Calculations on UO in Fm-3m with vdW-DF3-opt2 yield an a of 4.831 Å. Experiment gives it a = 4.92 Å (NaCl type, 298 K). With B3LYP, we obtain for the indium chloride InCl3 in C2/m (remark: it relaxed far from the starting structure) an a of 6.637 Å, a lattice parameter b of 11.496 Å, a unit-cell edge length c of 9.936 Å and a lattice angle β of 102.11 degrees. In experiments on InCl3 (C2/m), a = 6.415, b = 11.09, c = 6.292 Å (229.99 K, X-ray diffraction, on the paper's own axes).